- ZrCo6Ge6 (No. 191), under biaxial strain of +1% in the (0001) plane: DFT (PBE) electronic DOS in a window of about ±0.4 eV centered on the Fermi energy 0.771 states/eV per atom, energy relative to the unstrained structure 2.500 meV per atom, mean in-plane stress σ∥ (positive = tensile) 2.980 GPa
- Ag2Bi (No. 166), lattice parameters set to Ag2In values: DFT (PBEsol) bulk resistivity × MFP, basal plane 8.808 10⁻¹⁶ Ω m², bulk resistivity × MFP, c direction 10.40 10⁻¹⁶ Ω m²
- ordered InSe0.5S0.5 (No. 164), -4.5% (0001) biaxial strain, out-of-plane dimension fixed: PET-OMAD-S+D3(BJ) (machine-learned potential) (remark: without LO-TO splitting) highest optical phonon frequency at Γ 321 cm-1
- NbMoN2 (No. 25), under biaxial strain of -2.4% in the (001) plane: DFT (PBE) electronic DOS in a window of about ±0.2 eV centered on the Fermi energy 0.384 states/eV per atom, energy relative to the unstrained structure 30.08 meV per atom, mean in-plane stress σ∥ (positive = tensile) -19.70 GPa
- LiAg3Cl4 (No. 12): PBE+D3(BJ) (remark: doubtful: the differences between the cells may be largely numerical noise or rounding) average electron effective mass 0.31 m_0
- ordered GeS0.5Se0.5 (No. 11), uniaxial strain ∥ [100]: -1.6%: rev-vdW-DF2 lattice parameter a 4.286 Å, cell length b 3.814 Å, lattice parameter c 10.78 Å, ρ 4.831 g/cm3, average nearest-neighbor distance ⟨dNN⟩ 2.497 Å, smallest first-neighbour distance of sulfur 2.447 Å
- wurtzite BN, under 8 GPa pressure: DFT (PBE) volume change -2.050 %
- orthorhombic perovskite BaTiO3, under 4 GPa pressure: rigid-ion Morse (force field) (remark: doubtful) V/N 12.5 A^3/atom; vs experiment: BaTiO3 (Amm2) at ambient pressure: volume = 12.87 Å³/atom (diffraction)